First-principles data

Measurements on MgF2 (P42/mnm) find a band gap of 12.2 eV. When MgF₂ in R-3 is calculated with r²SCAN+U, the calculated minimum direct band gap is 8.25 eV.
When LiFeAs in Pnma (transition: Néel) is calculated with PBE linear response, the θ_CW (linear response) is -373 K.
We ran DFT (r2SCAN) on Ba4ScWReO12 in R3m and found that its ρ is 7.17 g cm⁻³ and its E_coh per atom is 6.20 eV atom⁻¹.
In the lab, CrB2 (P6/mmm) shows a shear modulus of 175 GPa (single crystal, 300 K, rectangular parallelepiped resonance) and a Young's modulus of 540 GPa. We ran DFT-PBE on CrB2 in P63/mmc and found that its modulus of rigidity (G) is 223 GPa and its Young's modulus (Y) is 523 GPa.
We ran DFT (r2SCAN) on Ca₂IrC₂ in Pnma and found that its formation enthalpy is -0.17 eV atom⁻¹.
Experimentally, SbSeI (Pnma) has a density of 5.88 g/cm³ (298 K, X-ray). We ran DFT (r2SCAN) on SbSeI in Pnma and found that its ρ is 5.03 g cm⁻³, its signed distance to the hull of all other phases (positive above) is 12 meV per atom and its E_coh per atom is 2.46 eV atom⁻¹.
When YHf₂TaN₄ in P6₃/mmc is calculated with DFT (r2SCAN), the magnetic moment is 0.00 Bohr magnetons per atom.
When GaI in Cmcm is calculated with DFT (r2SCAN), the mean atomic volume is 33.5 Å3/atom.
We ran r²SCAN+U on Cs3Co4O8 in P2 and found that its ρ is 4.47 g cm⁻³ and its signed distance to the hull of all other phases (positive above) is 60 meV per atom.
We ran r²SCAN+rVV10 on K₂PtF₄ in P4/mmm and found that its ρ is 4.70 g cm⁻³, its signed distance to the hull of all other phases (positive above) is 72 meV per atom and its E_coh per atom is 3.97 eV atom⁻¹.
When RbMn2AsS in Cmcm is calculated with r²SCAN+rVV10, the ρ is 4.27 g cm⁻³, the signed distance to the hull of all other phases (positive above) is -36 meV per atom and the E_coh per atom is 3.73 eV atom⁻¹.
When Rb2BiCuCl6 in Fm-3m is calculated with HSEsol, the magnetic moment is 0.00 Bohr magnetons per atom.